- NdO12Ta3Y2 [C2/c]: r2SCAN meta-GGA (remark: without LO-TO splitting) highest zone-center phonon frequency 820 cm-1
- Bi2MgO4 [P42/mbc]: r2SCAN meta-GGA (remark: without LO-TO splitting) highest zone-center phonon frequency 703 cm-1
- Li15MnNO7 [Pm]: r2SCAN meta-GGA (remark: without LO-TO splitting) highest zone-center phonon frequency 697 cm-1
- PbNd6O4(PO4)4 [P-1]: HSE06 hybrid DFT (remark: without LO-TO splitting) highest zone-center phonon frequency 1122 cm-1
- rutile GeO2 [P42/mnm]: r2SCAN meta-GGA (remark: without LO-TO splitting) highest zone-center phonon frequency 849 cm-1; vs experimental value: highest zone-centre phonon 873 cm⁻¹ (rutile-type, 300 K, micro-Raman spectroscopy)
- O4SnW [P21/c]: r2SCAN meta-GGA (remark: without LO-TO splitting) highest zone-center phonon frequency 873 cm-1; vs experimental value: O4SnW (Pnna): highest zone-centre phonon 778 cm⁻¹ (powder, micro-Raman spectroscopy)
- La2O7Zr2 [Fd-3m]: HSE06 hybrid DFT (remark: without LO-TO splitting) highest zone-center phonon frequency 747 cm-1
- GeMgNd2O6 [P21/c]: HSE06 hybrid DFT (remark: without LO-TO splitting) highest zone-center phonon frequency 712 cm-1
- Ba8Ta14WTcO48 [P312]: r2SCAN meta-GGA (remark: without LO-TO splitting) highest zone-center phonon frequency 798 cm-1
- Gd2MgO6Zr [Ibca]: HSE06 hybrid DFT (remark: without LO-TO splitting) highest zone-center phonon frequency 673 cm-1
- MgO6Y2Zr [P21/c]: r2SCAN meta-GGA (remark: without LO-TO splitting) highest zone-center phonon frequency 684 cm-1
- AlO3Sm [Pnma]: HSE06 hybrid DFT (remark: without LO-TO splitting) highest zone-center phonon frequency 759 cm-1
- O10Si2SnSr2Zr [Pna21]: HSE06 hybrid DFT (remark: without LO-TO splitting) highest zone-center phonon frequency 1059 cm-1
- Ca2O6ScTa [R3]: r2SCAN meta-GGA (remark: without LO-TO splitting) highest zone-center phonon frequency 820 cm-1
- O5Sc2Zr [C2/c]: r2SCAN meta-GGA (remark: without LO-TO splitting) highest zone-center phonon frequency 735 cm-1
- GeHfO6Sr2 [I4/m]: r2SCAN meta-GGA (remark: without LO-TO splitting) highest zone-center phonon frequency 838 cm-1
- zircon-type HfO4Si: r2SCAN meta-GGA (remark: without LO-TO splitting) highest zone-center phonon frequency 1026 cm-1; vs experimental value: highest zone-centre phonon 1018 cm⁻¹ (Raman spectroscopy)
- ordered LuScGa0.5Al1.5O6 [P-1]: HSE06 hybrid DFT (remark: without LO-TO splitting) highest zone-center phonon frequency 722 cm-1
- La2MoO6 [I-42m]: HSE06 hybrid DFT (remark: without LO-TO splitting) highest zone-center phonon frequency 982 cm-1
- monoclinic perovskite BiO3Sc: r2SCAN meta-GGA (remark: without LO-TO splitting) highest zone-center phonon frequency 662 cm-1
- HfO6TaY [P21/c]: r2SCAN meta-GGA (remark: without LO-TO splitting) highest zone-center phonon frequency 825 cm-1
- YSbO3 [P21/c]: r2SCAN meta-GGA (remark: without LO-TO splitting) highest zone-center phonon frequency 786 cm-1
- MgNiO3Zn [P3m1]: HSE06 hybrid DFT (remark: without LO-TO splitting) highest zone-center phonon frequency 598 cm-1
- Hf2O7Tm2 [P1]: HSE06 hybrid DFT (remark: without LO-TO splitting) highest zone-center phonon frequency 773 cm-1